Simulation summary

r²SCAN predicts that Fe2PdAl2B2 in Cmmm, orthorhombic has a mean atomic volume of 10.6 Å3/atom.
r2SCAN+rVV10 predicts that CdIn2GeSb4 in I-42m, tetragonal has a modulus of rigidity of 23 GPa and an elastic modulus of 59 GPa.
TASK gives ZnGa2GeN4 in I-42m, tetragonal a calculated direct–fundamental bandgap difference (TASK) of 0.00 eV.
r2SCAN+rVV10 gives Fe3Ge in Pm-3m a mean atomic volume of 12.2 Å3/atom. As measured, Fe3Ge (P63/mmc) has a volume of 12.21 Å³/atom (diffraction).